SOGGA run on Hg2SSe in R3m, R3m ordering, 12% unlike pairs (remark: doubtful: it includes the strain energy of another functional's geometry) finished: total energy minus that of the R3m configuration in which 25% of pairs are unlike = -0.174 meV/atom
mBEEF run on Al3B4Sb5As2 in Imm2 finished: E_f = 0.16 eV per atom
GGA-PBEsol run on Ba2Ag4CuGe3 in P-4m2, +0.5% biaxial strain in the (001) plane finished: reflectance R at λ = 589 nm = 55.21 %, index of refraction at 589 nm = 2.158, extinction coefficient k at 589 nm = 3.050, index of refraction at 193 nm = 1.127, extinction coefficient k at 193 nm = 1.801
GGA-PBEsol run on Gd4BiSbO4 in P4/mmm finished: bulk modulus K = 73 GPa
r2SCAN meta-GGA run on Al5GaN5As in P1, -1.2% biaxial strain in the (001) plane finished: hole effective mass (harmonic mean over directions) = 0.773 m_e, strain energy Es = 3.371 meV/atom, average in-plane stress (tensile positive) = -3.740 GPa
mBEEF run on Ti2W2C3 in R3m finished: calculated bandgap energy = 0.00 eV
MACE-MPA-0 (machine-learned potential) run on Zr2Si in I4/mcm, +1.5% uniaxial strain along [001], other dimensions held finished: strain energy Es = 2.721 meV/atom, tension-positive uniaxial stress = 2.957 GPa
AM05 run on CoPtPdCu in P4mm, spiral order, spins rotating in 120° steps finished: average DOS within approximately ±0.4 eV of the Fermi level = 1.240 states/eV per atom, largest local magnetic moment (spin contribution) = 1.762 μ_B, ΔE with respect to the parallel-spin start = 216.5 meV per Co atom
r2SCAN meta-GGA run on Li2CuSbS4 in Pc finished: photon energy at which the absorption coefficient reaches 10 μm⁻¹ = 1.723 eV, reflectance R at λ = 589 nm = 23.40 %, index of refraction at 589 nm = 2.340, extinction coefficient k at 589 nm = 1.031, index of refraction at 193 nm = 2.394, extinction coefficient k at 193 nm = 1.808
GGA-PBEsol run on V8CrMo3 in C2/m, (100) in-plane biaxial strain of +1% finished: average DOS within approximately ±0.4 eV of the Fermi level = 1.176 states/eV per atom, strain energy Es = 2.508 meV/atom, average in-plane stress (tensile positive) = 2.647 GPa
r2SCAN meta-GGA run on Sc3BiSeO5 in P21/m finished: calculated density = 5.665 g/cm3, mean NN distance = 2.125 Å, a = 9.120 Å, length of lattice vector b = 3.541 Å, unit-cell edge length c = 9.967 Å, cell angle beta (conventional cell) = 113.7 degrees
WC run on TiFePt2 in I4/mmm finished: net magnetization = 0.62 μB per atom
HSE06+D3(BJ) run on C8H6N2S6 in P21/c, under 1.5 GPa pressure finished: calculated minimum vertical band gap = 1.156 eV, hole effective mass (harmonic mean over directions) = 0.881 m_e
GGA-PBEsol run on Ba3NiO4 in R-3c, +1% strain applied along the [0001] axis finished: largest local magnetic moment (spin contribution) = 1.244 μ_B, strain energy Es = 0.381 meV/atom, tension-positive uniaxial stress = 0.832 GPa
BLYP run on HfFeCd4 in F-43m (remark: not the ground state; doubtful: it includes the strain energy of another functional's geometry) finished: E_f = 0.53 eV per atom
GGA-PBEsol run on W3Ge4 in I4/mmm finished: arithmetic mean of the Voigt and Reuss shear moduli = 151.6 GPa, Young's modulus E in the Hill approximation = 366.2 GPa, C11 = 340.7 GPa, C12 = 159.2 GPa, C13 = 127.0 GPa, C33 = 369.6 GPa
GGA-PBEsol run on FeCo2Ge in P4/mmm, (001) in-plane biaxial strain of +1.6% finished: net magnetization = 1.33 μB per atom; vs lab value: unstrained FeCo2Ge (full-Heusler, Fm-3m): saturation moment per atom = 1.435 μB
MGGAC run on ErIrSi3 in I4mm finished: average DOS within approximately ±0.2 eV of the Fermi level = 1.092 states/eV per atom, spin polarization near the Fermi level = -79.70 %, largest local magnetic moment (spin contribution) = 2.629 μ_B
r²SCAN+rVV10 run on C13H12Cl2N2OZn in P-1, under 2 GPa pressure (remark: doubtful) finished: hole effective mass (harmonic mean over directions) = 5.829 m_e
GGA-PBEsol run on Cu2HgSiS4 in I-42m, under 2 GPa pressure finished: volume = 18.4 Å3/atom
optB88-vdW run on β-SnS in Cmcm, -1% biaxial strain in the (010) plane finished: volume = 25.2 Å3/atom; vs lab value: unstrained SnS (Pnma): volume = 24.54 Å³/atom (diffraction)
DFT-LDA run on FeNi3S4 in P-43m finished: volume = 15.2 Å3/atom
GGA-PBEsol run on KLaZrSnO6 in I-4, +2% biaxial strain in (110), no Poisson relaxation finished: hole effective mass (harmonic mean over directions) = 1.676 m_e, strain energy Es = 12.23 meV/atom, average in-plane stress (tensile positive) = 7.256 GPa
r2SCAN meta-GGA run on sodium manganese dioxide (NaMnO2) in P-1, at the lattice parameters of AgMnO2 finished: largest local magnetic moment (spin contribution) = 3.657 μ_B; vs lab value: unstrained NaMnO2 (P-1): ordered moment = 2.92 μB (for Mn, neutron powder diffraction)
GGA-PBEsol run on L12 Ni3Fe finished: net magnetization = 1.16 μB per atom; vs lab value: saturation moment per atom = 1.183 μB (magnetic induction)
HSE06 hybrid DFT run on Rb2AgBr7 in I4/mmm finished: volume = 37.4 Å3/atom
rVV10 run on C10H2I2O2S2 in P21/c, under 3 GPa pressure finished: volume = 13.9 Å3/atom; vs lab value: C10H2I2O2S2 (P21/c) at ambient pressure: volume = 16.37 Å³/atom (93 K, diffraction)
r2SCAN meta-GGA run on rhombohedral phosphorus, +1% [1-100] uniaxial strain, lateral dimensions fixed finished: average DOS within approximately ±0.2 eV of the Fermi level = 0.126 states/eV per atom
GGA-PBEsol run on N-niobium pentoxide finished: effective mass of electrons = 0.64 m_e; vs lab value: Nb2O5 (phase not stated): electron mass = 3 m_e (density-of-states)
optB88-vdW run on TiNbAs in P4/nmm finished: volume = 16.8 Å3/atom
SevenNet-l3i5 (machine-learned potential) run on Ag2CuAl3 in P4/mmm (remark: doubtful: it relaxed to a cell whose proportions differ from the given one's by over 8%) finished: volume = 15.7 Å3/atom
GGA-PBEsol run on Cr4NiGaC2 in P-6m2, +1.5% [11-20] uniaxial strain, lateral dimensions fixed finished: reflectance R at λ = 589 nm = 60.89 %, index of refraction at 589 nm = 3.243, extinction coefficient k at 589 nm = 3.894, index of refraction at 193 nm = 1.567, extinction coefficient k at 193 nm = 2.827